According to DFT (r2SCAN), Li2BiGaO4 (P-3m1) (remark: doubtful) has a harmonic mean of the directional hole effective masses of 2.067 mₑ.
According to DFT-PBE, a sheet of ZrSSe (in the unit cell of PtSSe) has an ionization energy of 5.7 eV.
At the DFT-PBEsol level, CoPt (P63/mmc) (no spin) shows a theoretical band gap of 0.0 eV. Measurements on CoPt (phase not stated) find a band gap of 0 eV (metallic, no gap).
At the DFT-PBEsol level, orthorhombic Si$_2$N$_2$O (Cmc2$_1$) (ε_[001] = +2%, uniaxial) shows a conduction-band effective mass of 0.45 mₑ.
At the DFT-PBEsol level, SnHfO4 (Pnc2) shows a V/N of 12 Å³ per atom.
At the DFT-PBEsol level, orthorhombic ordered Mg$_{0.5}$Zn$_{0.5}$O (Pmc2$_1$) (ε_[100] = -0.8%, uniaxial) (remark: without LO-TO splitting) shows an ω$_{max}$(Γ) of 549 cm⁻¹.
According to DFT (r2SCAN), trigonal HgZn$_3$S$_3$Se (P3m1) has a lowest q = 0 optical phonon frequency ν$_{opt}$ (minus sign if imaginary) of 28.98 cm⁻¹.
According to DFT-PBEsol, hexagonal ZrTi$_5$ (P$\bar{6}$m2) (under an applied pressure of 5 GPa) has a V/N of 17 Å³ per atom.
According to SevenNet-l3i5 (machine-learned potential), monoclinic ordered Ga$_{0.5}$Al$_{0.5}$N (Cm) (Cm-type order, 56% pairs of dissimilar atoms) has a total energy with respect to the Cm configuration with 50% unlike-atom pairs of -0.163 meV atom⁻¹.
At the DFT-PBEsol level, orthorhombic PtSi (Pnma) ((001) in-plane biaxial strain of -1.5%) shows a unit cell dimension a of 5.501 Å, a unit-cell edge length b of 3.553 Å, a lattice parameter c of 6.003 Å, a ρ$_{calc}$ of 12.63 g/cm^3, an average nearest-neighbor distance of 2.416 Å and a shortest bond length from Si to its first coordination sphere of 2.416 Å. In experiments on PtSi (Pnma), a = 5.595, b = 3.603, c = 5.932 Å (diffraction, on the paper's own axes). In experiments on unstrained PtSi (MnP type, Pnma), the density is 12.394 g/cm³ (X-ray density).
At the GFN1-xTB (tight binding) level, W4S3Se5 (P3m1) (P3m1 order with 15% unlike pairs) shows a theoretical band gap of 0.8 eV.
According to PW91, L10 PdZn (P4/mmm) (+2% uniaxial strain along [100]) has an average DOS within approximately ±0.2 eV of the Fermi level of 0.218 states/eV per atom, a ⟨v$_F$⟩ of 10.91 10⁵ m/s, a strain-induced change in total energy of 1.723 meV atom⁻¹ and a uniaxial stress (tension positive) of 2.274 GPa.
At the Buckingham (force field) level, trigonal TiO$_2$ (P3$_2$21) ((11$\bar{2}$0) in-plane biaxial strain of +1.2%) shows a strain-induced change in total energy of 1.169 meV atom⁻¹ and an avg. in-plane stress (+ = tension) of 0.745 GPa.
According to MACE-MPA-0 (machine-learned potential), YNbO4 (P2/c) (started as Pc) has a V/N of 13 Å³ per atom. In experiments on YNbO4 (C2/c), the volume is 12.36 Å³/atom (diffraction).
According to RPBE, monoclinic TaNb$_2$VO$_{10}$ (Pm) (ε_[010] = -2.4%, uniaxial) has a theoretical band gap of 1.6 eV.
According to PBE0@PBE, rhombohedral Li$_2$NbBiO$_6$ (R3) ((0001) in-plane biaxial strain of -2%) has a theoretical lowest direct bandgap of 3.758 eV.
According to PBEsol+D3(BJ), tetragonal AgCuAl (I4mm) (under an applied pressure of 16 GPa) has an average DOS within approximately ±0.2 eV of the Fermi level of 0.206 states/eV per atom and a ⟨v$_F$⟩ of 10.99 10⁵ m/s.
According to DFT (r2SCAN), L12 TiPt3 (Pm-3m) (+2.4% biaxial strain in the (001) plane) has a ρ$_{calc}$ of 17.02 g/cm^3, an average nearest-neighbor distance of 2.774 Å, a shortest bond length from Ti to its first coordination sphere of 2.774 Å, a distance from titanium to the furthest atom in its first coordination sphere of 2.842 Å and an out-of-plane strain normal to (001) of -2.558 %.
At the DFT-PBE level, Ba2PbSnO6 (P4/mmm) shows a ρ$_{calc}$ of 7.404 g/cm^3, an average nearest-neighbor distance of 2.283 Å, a unit cell dimension a of 4.272 Å, a lattice parameter c of 8.558 Å and an average distance from the Pb site to its 5 nearest neighbors of 2.153 Å.
At the DFT-PBE level, hexagonal CsBa$_2$AsCl$_2$ (P$\bar{6}$m2) (ε_[11$\bar{2}$0] = +2.25%, uniaxial) shows a theoretical band gap of 1.0 eV.
According to DFT-PBE, Zr2Ti3N5 (I4/mmm) (+0.75% biaxial strain in the (001) plane) has a V/N of 11 Å³ per atom.
According to DFT-PBEsol, Ag2Cd (I4/mmm) (+1.5% biaxial strain in the (001) plane, other dimensions held) has an average DOS within approximately ±0.2 eV of the Fermi level of 0.291 states/eV per atom, a strain-induced change in total energy of 4.784 meV atom⁻¹ and an avg. in-plane stress (+ = tension) of 2.960 GPa.
At the MACE-MPA-0 (machine-learned potential) level, Si3GeSn2 (Cm) shows an E$_{form}$ of 0.1 eV/atom.
At the DFT-PBEsol level, half-Heusler TiCoSb (ε_[110] = +1.2%, uniaxial) shows a lowest q = 0 optical phonon frequency ν$_{opt}$ (minus sign if imaginary) of 233.5 cm⁻¹, a ⟨ε$_∞$⟩ of 19.92 and a static refractive index n(0) averaged over directions of 4.463.